At the r2SCAN+rVV10 level, W2ReSSe5 (Cm, No. 8) shows a density of states within about 0.2 eV of the Fermi energy of 0.431 states/eV per atom. According to DFT-r2SCAN, Ni3Co2 (C2/c, No. 15) has an average volume per atom of 11 Å³ per atom. At the DFT-PBEsol level, UCo5Si3 (P4/mmm, No. 123) shows a lattice parameter a of 3.774 Å, a lattice constant c of 7.730 Å, a mass per unit volume of 9.305 g/cm3, a nearest-neighbor distance averaged over all atoms of 2.348 Å, a shortest Si–X distance (X in the first shell) of 2.238 Å and a longest Si bond length in the first coordination shell of 2.674 Å. At the DFT (LDA) level, Ti2WCo6Ni3 (R3m) shows a calculated bandgap of 0.0 eV. At the MACE-MPA-0 (machine-learned potential) level, VCu3 (Pmmn, No. 59) shows a bulk modulus of 129 GPa. According to PET-OMat-S (machine-learned potential), Fe12Mn3Ni (Pm-3m, No. 221) has a formation energy of 0.1 eV per atom. According to rVV10, C4N5S3 (P-1, No. 2) (at 6 GPa) has an average volume per atom of 11 Å³ per atom. In experiments on C4N5S3 (P-1) at ambient pressure, the volume is 13.91 Å³/atom (293 K, diffraction). At the DFT-PBEsol level, TiNbAlC (P-3m1, No. 164) shows a density of states within about 0.2 eV of the Fermi energy of 0.305 states/eV per atom. According to DFT-PBEsol, LaAg2Al2 (I4/mmm, No. 139) has a formation energy of -0.4 eV per atom. At the PBEsol+DMFT level, BaSrRh2O6 (P3m1, No. 156) shows a max. long-lived d moment (PM state) of 0.298 μB, a largest instantaneous d-electron local moment of 1.381 μB and a quasi-particle mass in units of the bare band mass of 1.218. At the DFT-PBEsol level, CaLaPd2As2 (P-3m1, No. 164) (-2.25% biaxial strain parallel to (0001), zero out-of-plane strain) shows a density of states within about 0.2 eV of the Fermi energy of 0.256 states/eV per atom, an E(ε) − E(0) of 20.76 meV/atom and an average in-plane stress (σ_xx + σ_yy)/2 (tensile > 0) of -7.330 GPa. At the sX-LDA level, ZnGa2GeO6 (R3, No. 146) shows a calculated bandgap of 4.9 eV.